optB88-vdW predicts that intermetallic CaLa2Ir (space group R3m, no. 160) has a lowest zone-center optical phonon frequency (negative if imaginary) of 61.12 cm^-1.
r²SCAN predicts that cesium rubidium cadmium phosphide (CsRbCd2P2) (space group P4mm, no. 99) (-0.8% (001) biaxial strain) has a volume per atom of 28.8 Å3/atom.
BEEF-vdW predicts that intermetallic Mo6RhAg (space group Pm-3, no. 200) has a formation energy per atom of 0.23 eV per atom.
SG4 gives intermetallic Rb2CuBi (space group Cmcm, no. 63) a formation energy per atom of -0.12 eV per atom.
rVV10 predicts that zirconium tungsten oxide (ZrW2O8) (space group C2/m, no. 12) has a calculated lowest direct bandgap of 3.494 eV. Experimentally, ZrW2O8 (P213) has a band gap of 4.0 eV.
PBEsol predicts that intermetallic Mg6ZnSn (space group Amm2, no. 38) (remark: doubtful: it relaxed to a cell whose proportions differ from the given one's by over 8%) has a volume per atom of 21.3 Å3/atom.
PBEsol gives cobalt copper tungsten phosphide (CoCuW2P4) (space group P-3m1, no. 164) a lowest zone-center optical phonon frequency (negative if imaginary) of 87.67 cm^-1, a ρph(300 K) in the ab plane of 25.14 micro-ohm cm, a c-axis electron-phonon resistivity at 300 K of 78.51 micro-ohm cm, an electron-phonon coupling strength λ of 0.388 and a mean free path of electrons at 300 K of 5.519 nm.
PBEsol gives anatase TiO2 (space group I41/amd, no. 141) (uniaxially strained by +1.6% along [001]) a lowest zone-center optical phonon frequency (negative if imaginary) of 140.1 cm^-1, a lattice thermal conductivity (κxx + κyy + κzz)/3 at 300 K of 9.133 W/(m K), a lattice thermal conductivity in the c direction at 300 K of 6.272 W/(m K) and a Tr(κL)/3 at 300 K with zero isotopic mass variance of 9.161 W/(m K). As measured, TiO2 (I41/amd) has a thermal conductivity of 4.3 W/(m K) (film, 345 nm, along c, 295 K, time-domain thermoreflectance). As measured, TiO2 (anatase, I41/amd) has a thermal conductivity of 5.7 W/(m K) (300 nm polycrystalline sputtered film, through-thickness, electrical conductivity below 3 S/m, pulsed light heating thermoreflectance).
rev-vdW-DF2 predicts that rubidium palladium fluoride (Rb2PdF5) (space group P4/mmm, no. 123) has a volume per atom of 19.6 Å3/atom.
PBEsol gives lutetium copper tin sulfide (LuCuSnS3) (space group P21/m, no. 11) a lowest zone-center optical phonon frequency (negative if imaginary) of 35.71 cm^-1, a relative permittivity εr (electronic contribution, averaged over directions) of 10.77 and an orientationally averaged refractive index in the long-wavelength limit of 3.282.
PBEsol predicts that GeSi2 (space group P-3m1, no. 164) (at p = 0.5 GPa) has a calculated lowest direct bandgap of 1.164 eV.
r²SCAN predicts that CaAgZnSi2 (space group I-4m2) (-1.5% biaxial strain in the (001) plane) has a lowest zone-center optical phonon frequency (negative if imaginary) of 97.77 cm^-1.
HSE06 predicts that KLiCdS2 (space group I-4m2) has a calculated lowest direct bandgap of 2.963 eV.
r²SCAN gives intermetallic CdGa3 (space group P4/mmm, no. 123) (in the MgGa3 lattice) a calculated band gap of 0.00 eV.
r²SCAN gives cadmium iron silicide (Cd2Fe3Si) (space group R-3m, no. 166) (+1.6% (0001) biaxial strain) a volume per atom of 15.0 Å3/atom.
HSE12s gives silver cadmium tin sulfide (Ag2CdSnS4) (space group Pm, no. 6) (uniaxially strained by +4.5% along [100]) a calculated band gap of 0.58 eV.